First-principles data

Crystal & Space group & Case & Functional & Remark & Result & experimental value \\
\hline
Co4SiGe3 & R3 & - & GGA-PBEsol & - & lowest Γ-point phonon frequency excluding acoustic modes (imaginary reported as negative) 156.0 cm⁻¹ & - \\
LaScSi2O7 & C2 & -2% biaxial strain in the (001) plane & GGA-PBE & doubtful & harmonic average of the effective mass of holes over crystal directions 2.117 m_0 & - \\
LuYO$_{3}$ & P3m1, No. 156 & - & LDA & - & harmonic average of the effective mass of holes over crystal directions 0.805 m_0; G$_{VRH}$ 57.89 GPa; VRH Young's modulus 156.2 GPa; C11 293.0 GPa; C12 173.7 GPa & - \\
Sn$_{3}$Ge & P3m1, No. 156 & - & TPSS & doubtful & cell volume per atom 32.8 Å³/atom & - \\
MnAs & Fm-3m & - & LDA & - & total magnetic moment per atom 1.57 μB/atom & MnAs (NiAs type, P63/mmc): saturation moment per atom = 1.7 μB \\
Ga$_{6}$SbPTe$_{4}$ & C2/m, No. 12 & - & rSCAN & - & calculated energy gap 0.00 eV & - \\
NaCu$_{3}$O$_{2}$ & R-3m, No. 166 & - & MACE-MPA-0 (machine-learned potential) & - & compression modulus 71 GPa & - \\
Al$_{3}$P$_{2}$Sb & P3m1, No. 156 & - & GGA-PBE & without LO-TO splitting & highest Γ-point phonon frequency 424 cm⁻¹ & - \\
K$_{2}$VNbO$_{6}$ & Fm-3m, No. 225 & - & rSCAN & doubtful & harmonic average of the effective mass of holes over crystal directions 1.481 m_0 & - \\
AlSc2Ga3N6 & P3m1 & +1% uniaxial strain along [0001] & GGA-PBEsol & - & effective mass of electrons 0.41 m_0 & - \\
Mo$_{6}$PbSe$_{4}$S$_{4}$ & P-1, No. 2 & +1% isotropic strain within the (001) plane & GGA-PBE & doubtful: the average over energy may be far from the value at the Fermi level itself, and can even change the other way & density of states within about 0.4 eV of the Fermi energy 0.452 states/eV per atom & - \\
TiHfCN & R3m, No. 160 & - & GGA-PBEsol & - & density of states within about 0.2 eV of the Fermi energy 0.297 states/eV per atom; average Fermi velocity 6.707 10⁵ m/s & - \\
WSeTe & - & 2D sheet & r²SCAN & doubtful & E$_{vac}$ − E$_{CBM}$ 4.08 eV & - \\
Mg$_{2}$SnSiO$_{6}$ & R3, No. 146 & +3% isotropic strain within the (0001) plane & PBEsol+D3(BJ) & - & calculated energy gap 3.11 eV & - \\
CsRbFCl & P4mm, No. 99 & uniaxially strained by +1.5% along [110], zero transverse strain & r²SCAN & - & calculated E$_{g}$ (direct) 5.331 eV & - \\
Hf$_{4}$CN$_{3}$ & Cmmm, No. 65 & - & r²SCAN & - & density of states within about 0.2 eV of the Fermi energy 0.242 states/eV per atom & - \\
Ga$_{2}$InN$_{3}$ & R3, No. 146 & uniaxial strain ∥ [0001]: +0.8% & r²SCAN & - & calculated energy gap 1.14 eV & - \\
Mo$_{2}$Pt$_{4}$NiSi$_{5}$ & Pm, No. 6 & uniaxial strain ∥ [001]: -2% & r²SCAN & - & longest Mo bond length in the first coordination shell 2.970 Å; average transverse strain 0.724 % & - \\
Ag$_{6}$CuVF$_{12}$ & R-3, No. 148 & - & PBE+U & - & total magnetic moment per atom 0.00 μB/atom & - \\
Cd$_{3}$B$_{2}$Pb$_{3}$C$_{2}$ & P-6m2, No. 187 & - & PET-OMAD-S (machine-learned potential) & - & G$_{VRH}$ 23.33 GPa; VRH Young's modulus 63.08 GPa; C11 103.6 GPa; C12 59.18 GPa; C13 52.01 GPa; C33 105.9 GPa & - \\
Hf$_{2}$PtNiGe$_{2}$ & P-4m2, No. 115 & +2% isotropic strain within the (001) plane & r²SCAN & without LO-TO splitting & highest Γ-point phonon frequency 229 cm⁻¹ & - \\
Zn2STe & P3m1 & -2.25% biaxial strain in the (11-20) plane, other dimensions held & GGA-PBEsol & - & calculated E$_{g}$ (direct) 0.223 eV & - \\
LaScFe$_{4}$ & F-43m, No. 216 & uniaxial strain ∥ [001]: +1% & GGA-PBEsol & - & mass density 7.566 g/cc; avg. NN distance r$_{NN}$ 2.631 Å; shortest Fe–X distance (X in the first shell) 2.480 Å; longest Fe bond length in the first coordination shell 2.531 Å; average transverse strain -0.354 % & - \\
GaAl3S4 & I-42m & at 2.5 GPa & rev-vdW-DF2 & - & density of states within about 0.2 eV of the Fermi energy 0.069 states/eV per atom & - \\
tetragonal PbTiO$_{3}$ & - & uniaxially strained by +4.5% along [110], zero transverse strain & GGA-PBEsol & doubtful & ε(0) 129.9 & unstrained PbTiO3 (perovskite, P4mm): static permittivity = 200 (approximate value) \\
LiFeNb$_{2}$O$_{6}$ & Pmm2, No. 25 & at a pressure of 8 GPa & r²SCAN & - & cell volume per atom 10.9 Å³/atom & - \\
NbP & P-6m2, No. 187 & (10-10) in-plane biaxial strain of -2.25%, no out-of-plane cell relaxation & r²SCAN & without LO-TO splitting & highest Γ-point phonon frequency 395 cm⁻¹ & unstrained NbP (I41md): highest zone-centre phonon = 391 cm⁻¹ (single crystal, Raman at room temperature) \\
rock-salt YSe & Fm-3m & at 1 GPa & vdW-DF-cx & - & density of states within about 0.2 eV of the Fermi energy 0.486 states/eV per atom; average Fermi velocity 8.692 10⁵ m/s & - \\
zinc-blende CdS & F-43m & - & PET-OMAD-S (machine-learned potential) & - & compression modulus 60 GPa & CdS (P63mc): bulk modulus = 62 GPa \\
ZrSi$_{2}$ & Fddd, No. 70 & cell parameters taken from TiSi$_{2}$ & GGA-PBE & - & density of states within about 0.2 eV of the Fermi energy 0.307 states/eV per atom & - \\
Ir$_{2}$Si & P6$_{3}$/mmc, No. 194 & - & GGA-PBEsol & without LO-TO splitting & highest Γ-point phonon frequency 366 cm⁻¹ & - \\
HfZrNbS6 & P3m1 & +2.4% shear strain between [1-100] and [11-20] & PBE+D3(BJ) & - & density of states within about 0.2 eV of the Fermi energy 0.294 states/eV per atom; E(ε) − E(0) 2.176 meV/atom; shearing stress 1.429 GPa & - \\